{"compound": "Co2Mn", "space_group": "P-3m1", "method": "r2SCAN meta-GGA", "net moment [μB/atom]": 2.4}
{"compound": "Al2Li13Si2", "space_group": "R-3m", "method": "DFT (PBE)", "volume [Å³/atom]": 16}
{"compound": "SnPb2CsO6", "space_group": "C2/m", "method": "r2SCAN meta-GGA", "energy of formation [eV/atom]": -1.3}
{"compound": "rock-salt yttrium antimonide", "space_group": "Fm-3m", "method": "DFT (PBE)", "volume [Å³/atom]": 30, "experiment": "volume 29.28 Å³/atom (diffraction)"}
{"compound": "Sb2O3 (antimony(III) oxide)", "space_group": "Fd-3m", "method": "r2SCAN+D4", "density [g/cm³]": 5.59, "energy above competing phases [meV/atom]": -37, "experiment": "density 5.58 g/cm³ (senarmontite)"}
{"compound": "Cu2Ac2O5", "space_group": "Pbam", "method": "r2SCAN linear response", "Curie-Weiss temperature by linear response [K]": -165, "mean-field Néel temperature by linear response [K]": 424}
{"compound": "Be2Cu3Zr", "space_group": "P6/mmm", "method": "r2SCAN meta-GGA", "volume [Å³/atom]": 12}
{"compound": "BeCN2", "space_group": "Cm", "method": "r2SCAN+rVV10", "calculated least direct gap [eV]": 4.83}
{"compound": "Mo2VP3", "space_group": "P-6m2", "method": "r2SCAN meta-GGA", "energy of formation [eV/atom]": -0.8}
{"compound": "GaZn2Ba2Ge", "space_group": "P-6m2", "method": "r2SCAN meta-GGA", "largest atomic moment [μB]": 0.06, "magnetisation [T]": 0.02, "size of the spin polarisation at Fermi level [%]": 30, "lead of parallel spins over the best other order [meV per magnetic atom]": 16}
{"compound": "LiTi2O4", "space_group": "R-3m", "method": "r2SCAN+U", "volume [Å³/atom]": 11, "experiment": "LiTi2O4 (Fd-3m): volume 10.55 Å³/atom (diffraction)"}
{"compound": "Na4LiAl2P", "space_group": "P-6m2", "method": "LAK", "volume [Å³/atom]": 22}
{"compound": "VO2 (vanadium dioxide)", "space_group": "P21/c", "method": "DFT (PBE)", "volume [Å³/atom]": 9, "experiment": "volume 9.79 Å³/atom (diffraction)"}
{"compound": "TlNd2", "space_group": "P63/mmc", "method": "DFT (PBE)", "volume [Å³/atom]": 31, "experiment": "volume 29.98 Å³/atom (diffraction)"}
{"compound": "PtRhNb", "space_group": "Pnma", "system": "NSP calculation", "method": "r2SCAN meta-GGA", "energy of formation [eV/atom]": -0.6}
{"compound": "MnOF2", "space_group": "P4/mbm", "method": "r2SCAN+U", "net moment [μB/atom]": 0.8}
{"compound": "TiCs4Te4", "space_group": "P42/nmc", "method": "DFT (PBE)", "net moment [μB/atom]": 0.0}
{"compound": "PtTh2Si3", "space_group": "P6/mmm", "method": "r2SCAN meta-GGA", "energy of formation [eV/atom]": -1.0}
{"compound": "VIrO4", "space_group": "P21", "method": "GLLB-SC", "calculated excess of the least direct gap over the band gap in GLLB-SC [eV]": 0.06}
{"compound": "Rb2PtC2", "space_group": "P-3m1", "method": "r2SCAN+rVV10", "volume [Å³/atom]": 26, "experiment": "volume 26.08 Å³/atom (diffraction)"}
{"compound": "Mn4GeSb3", "space_group": "P63/mmc", "method": "r2SCAN meta-GGA", "net moment [μB/atom]": 1.8}
{"compound": "KNi2P2", "space_group": "I4/mmm", "method": "r2SCAN meta-GGA", "net moment [μB/atom]": 0.0}
{"compound": "In2SrAsP", "space_group": "P-3m1", "method": "r2SCAN+rVV10", "volume [Å³/atom]": 27}
{"compound": "Sn3Mn2Mg2Sr2", "space_group": "I4mm", "method": "r2SCAN meta-GGA", "net moment [μB/atom]": 0.0}